DFT results

Formula	Symmetry	System	Method	Remark	Highest optical phonon frequency at Γ [1/cm]	measured
L12 ScAl3	Pm-3m	-1.5% biaxial strain in the (001) plane	PET-OMat-S (machine-learned potential)	without LO-TO splitting	347	-
PbMg$_2$Se$_3$	P$\bar{3}$m1	-	PET-OMat-S (machine-learned potential)	without LO-TO splitting	293	-
ZrHf$_2$SSe$_5$	P3m1	[0001] axis strained by +1%, remaining dimensions unchanged	r2SCAN+rVV10	without LO-TO splitting	303	-
LuAlN$_2$	I4$_1$/amd	-	PET-OMat-S (machine-learned potential)	without LO-TO splitting	629	-
ScCo$_3$P$_2$	P6/mmm	-	PET-OMat-S (machine-learned potential)	without LO-TO splitting	416	-
SnGeO$_4$	Cmmm	uniaxial strain ∥ [100]: +0.8%	DFT-PBE	without LO-TO splitting	738	-
ZrNiSi$_4$	P2/c	-	MACE-MPA-0 (machine-learned potential)	without LO-TO splitting	378	-
TiSnS$_4$	P$\bar{3}$m1	ε$_{biax}$ = +1.6% in the (0001) plane, all other strains zero	SevenNet-0+D3(BJ) (machine-learned potential)	without LO-TO splitting	325	-
YGaAl$_2$N$_4$	P3m1	fixed ScGaAl$_2$N$_4$ cell	MACE-MPA-0 (machine-learned potential)	without LO-TO splitting	799	-
rutile TiO$_2$	P4$_2$/mnm	(001) biaxial strain, ε = -1%	GFN1-xTB (tight binding)	without LO-TO splitting	690	unstrained TiO2 (rutile, P42/mnm): highest zone-centre phonon 826 cm⁻¹ (single crystal, B2g mode)
Rb4HCl3	P4/mmm	-1.5% biaxial strain in the (100) plane	DFT-PBEsol	without LO-TO splitting	569	-
TaWIr3Cu	R3m	-	MACE-MPA-0 (machine-learned potential)	without LO-TO splitting	348	-
LaIrP	I41md	-2.25% biaxial strain in the (110) plane	rev-vdW-DF2	without LO-TO splitting	348	-
ilmenite LiNbO$_3$	-	(0001) biaxial strain, ε = -2.4%	PET-OMat-S (machine-learned potential)	without LO-TO splitting	772	unstrained LiNbO3 (R-3): highest zone-centre phonon 738 cm⁻¹ (powder, Raman scattering)
Al2GaInO6	Cm, no. 8	-	MACE-MPA-0 (machine-learned potential)	without LO-TO splitting	769	-
Li$_2$SrTa$_2$Se$_7$	I4/mmm	-	MACE-MPA-0 (machine-learned potential)	without LO-TO splitting	318	-